Simulation summary

Compound & Symmetry & Case & Theory & Average volume per atom [Å3/atom] & experiment \\
\hline
α-cristobalite silica & P41212, tetragonal & - & MACE-MPA-0 (machine-learned potential) & 15.5 & volume 14.27 Å³/atom (diffraction) \\
GeHfLi & I4/mmm, tetragonal & - & PBEsol & 16.8 & - \\
ordered W0.5Mo0.5N & P-3m1, trigonal & +2% biaxial strain parallel to (0001) & PET-OMat-S (machine-learned potential) & 10.4 & - \\
cubic potassium antimonide & Fm-3m, cubic & at p = 1 GPa & PBE & 36.7 & K3Sb (Fm-3m) at ambient pressure: volume 38.29 Å³/atom (diffraction) \\